HSE06 predicts that LiCoN (space group Pmn21) has a DOS near EF (about ±0.2 eV) of 0.284 states/eV per atom.
PBEsol gives Ag1 F4 Ni1 (space group No. 14) (up-down-up-down spin configuration) a DOS near EF (about ±0.4 eV) of 0.792 states/eV per atom, a largest local magnetic moment (spin contribution) of 1.402 Bohr magnetons and an energy relative to the FM-initialized state of 23.93 meV per Ni atom.
MACE-MPA-0 (machine-learned potential) gives RuCo2Ni (space group Cm) an average volume per atom of 11.8 Å³ per atom.
Measurements on CdO (Fm-3m) find a volume of 12.94 Å³/atom (diffraction). PET-OMat-S (machine-learned potential) gives wurtzite cadmium oxide an average volume per atom of 17.1 Å³ per atom.
PBEsol predicts that O4 Sc1 W1 (space group No. 65) has a heat of formation of -2.69 eV atom⁻¹.
r²SCAN gives Ni1 Pd1 Si4 Zr2 (space group No. 6) an average volume per atom of 15.8 Å³ per atom.
evGW0@r2SCAN gives Bi1 K4 Na2 Sb1 (space group No. 187) (-3.6% axial strain in the [1-100] direction) a calculated min. direct gap of 0.834 eV.
DD-r2SCANH gives Al2PAs (space group Pmn21) (+2.4% uniaxial strain along [010]) a calculated band-gap energy of 2.31 eV.